DFT results

MgSiO3 (C2/m) was studied in GGA-PBE, where its lattice constant a equals 12.81 Å, its b-axis lattice constant equals 2.919 Å, its unit-cell parameter c equals 5.635 Å, its calculated density equals 3.212 g cm⁻³, its average distance from each atom to its closest neighbor equals 1.711 Å and its β (conventional cell) equals 99.96 °. When MgSiO3 (pyroxene) is measured, the density is 3.21 g/cm³ (298 K, magnesium end-member). AlNb2AsS4 (P-3m1) was studied in PET-OMat-S (machine-learned potential), where its single-crystal elastic constant C44 equals 20.46 GPa, its Poisson's ratio (Voigt–Reuss–Hill average) equals 0.313, its longitudinal sound speed in the polycrystalline material equals 5.523 km/s, its polycrystalline transverse sound velocity equals 2.881 km/s and its Debye temperature from elastic constants equals 359.0 K. Within PBE0@PBE, α-WO3 (P4/nmm) (-0.5% biaxial strain in the (100) plane) is found to have a calculated minimum direct band gap of 2.835 eV. Measurements on unstrained WO3 (P21/c) find a smallest direct gap of 3.5 eV (direct optical gap, photoelectrochemical). Within GGA-PBE, LaFe2P2 (I4/mmm) (+1.6% biaxial strain in the (001) plane) is found to have a lattice constant a of 3.878 Å, a unit-cell parameter c of 10.67 Å, a calculated density of 6.468 g cm⁻³, an average distance from each atom to its closest neighbor of 2.408 Å, a distance from lanthanum to the closest atom in its first coordination shell of 3.170 Å and a longest La bond length in the first coordination shell of 3.298 Å. In the lab, unstrained LaFe2P2 (I4/mmm) shows a = 3.838, c = 11.006 Å (295 K). Within GGA-PBEsol, a sheet of VHfS2Se2 is found to have an average distance from each atom to its closest neighbor of 2.441 Å, an out-of-plane distance between the outermost atoms of 3.091 Å, a lattice constant a of 3.452 Å, a b-axis lattice constant of 5.990 Å and a ⟨d⟩ from the Hf site to its 6 NNs of 2.561 Å. Within LDA, FeCoPt (P3m1) is found to have a magnetization M of 1.53 μB/atom. Within GGA-PBE, a two-dimensional structure of Bi2Te3 (remark: doubtful) is found to have a hole eff. mass (directional harmonic avg.) of 0.530 m_0. Within GGA-PBE, cubic BaTiO3 (Pm-3m) (+2% uniaxial strain along [111]) is found to have a strain energy per atom of 4.403 meV/atom and a uniaxial stress (tension positive) of 5.552 GPa. Within GGA-PBEsol, AlBN2 (P-4m2) (remark: without LO-TO splitting) is found to have a highest-frequency Γ mode without LO–TO splitting of 939 cm^-1. Sc3B5N8 (Imm2) was studied in PBE+D3(BJ) (remark: doubtful), where its electronic DOS in a window of about ±0.4 eV centered on the Fermi energy equals 0.118 states/eV per atom. Within r²SCAN, a two-dimensional structure of TiSnSSe3 (remark: without LO-TO splitting) is found to have a highest-frequency Γ mode without LO–TO splitting of 335 cm^-1. Within GGA-PBEsol, MgIr4O8 (R3m) is found to have an average volume per atom of 12.2 Å³/atom. Within GGA-PBEsol, InGa2Al2N5 (R3m) (-1.6% biaxial strain in the (11-20) plane) is found to have a hole eff. mass (directional harmonic avg.) of 0.647 m_0, a strain energy per atom of 7.466 meV/atom and a ⟨σ∥⟩ (tension positive) of -6.257 GPa. Within GGA-PBE, LiCuF2 (P4/mmm) is found to have an average vF of 2.027 10⁵ m/s. A two-dimensional structure of NbWTe4 was studied in WC, where its work function φ equals 5.03 eV. Within PBE+D3(BJ), YPbPI2 (P-6m2) is found to have a lattice constant a of 4.496 Å, a unit-cell parameter c of 11.87 Å, a calculated density of 4.643 g cm⁻³, an average distance from each atom to its closest neighbor of 3.020 Å, a distance from yttrium to the closest atom in its first coordination shell of 2.596 Å and a longest Y bond length in the first coordination shell of 2.596 Å. Ir3AgCu4Al8 (Cm) (-0.5% biaxial strain in the (100) plane) was studied in GGA-PBE, where its electronic DOS in a window of about ±0.4 eV centered on the Fermi energy equals 0.307 states/eV per atom, its strain energy per atom equals 0.604 meV/atom and its ⟨σ∥⟩ (tension positive) equals -1.205 GPa. Within GGA-PBEsol, AgIn (R-3m) (+3% biaxial strain in the (0001) plane) is found to have a strain along the (0001) plane normal of -2.391 %. Within GGA-PBEsol, hcp Rb (P63/mmc) is found to have an incompressibility of 3 GPa. Experimentally, Rb (bcc, Im-3m) has a bulk modulus of 2.5 GPa. perovskite TiFeO3 (Pnma) was studied in GGA-PBEsol (remark: not the ground state), where its magnetization M equals 0.80 μB/atom. Mn2CoNiSb2 (R3m) was studied in GGA-PBE, where its largest on-site spin moment equals 3.497 μB. Within SCAN, VHf (Pm-3m) (remark: not the ground state) is found to have a magnetization M of 1.42 μB/atom. Within GGA-PBE, ordered CdS0.5Te0.5 (P4/mmm) is found to have an electronic DOS in a window of about ±0.2 eV centered on the Fermi energy of 0.226 states/eV per atom and an average vF of 4.909 10⁵ m/s. Within WC, In3Sn (C2/m) (remark: doubtful) is found to have a D(EF) of 0.433 states/eV per atom. NbSi6C7 (R3m) (-1% biaxial strain in the (0001) plane) was studied in GGA-PBE, where its average volume per atom equals 10.9 Å³/atom. Within PET-OMat-S (machine-learned potential), wurtzite BeS (at 5 GPa) is found to have an average volume per atom of 13.8 Å³/atom. Within LDA+U, ramsdellite MnO2 (+3% biaxial strain in the (001) plane) is found to have a largest on-site spin moment of 2.661 μB. As measured, unstrained MnO2 (rutile, P42/mnm) has an ordered moment of 2.34 μB (for Mn, neutron scattering). spinel MgNi2O4 (spins ferromagnetic) was studied in HSE, where its largest on-site spin moment equals 1.153 μB. Within PET-OMat-S (machine-learned potential), PtCu3Al8 (C222) is found to have a Voigt–Reuss–Hill shear modulus of 20.77 GPa, a Hill-averaged Young's modulus of 58.35 GPa, a Poisson's ratio (Voigt–Reuss–Hill average) of 0.405, a longitudinal sound speed in the polycrystalline material of 4.892 km/s, a polycrystalline transverse sound velocity of 1.957 km/s and a Debye temperature from elastic constants of 265.6 K. Within GGA-PBE, Ta2CN (P4/nmm) (+1% biaxial strain in the (100) plane) is found to have an electronic DOS in a window of about ±0.2 eV centered on the Fermi energy of 0.365 states/eV per atom, a strain energy per atom of 3.658 meV/atom and a ⟨σ∥⟩ (tension positive) of 5.491 GPa. Within MACE-MPA-0 (machine-learned potential), La2Ni2In (P4/mbm) (+4.5% shear strain between [110] and [001]) is found to have a strain energy per atom of 5.007 meV/atom and a shear stress component of 1.567 GPa. Within HSE, MnSe (R-3m) (at 2 GPa) is found to have a calculated band-gap energy of 2.42 eV. Experiment gives MnSe (NaCl type, Fm-3m) at ambient pressure a band gap of 2.5 eV.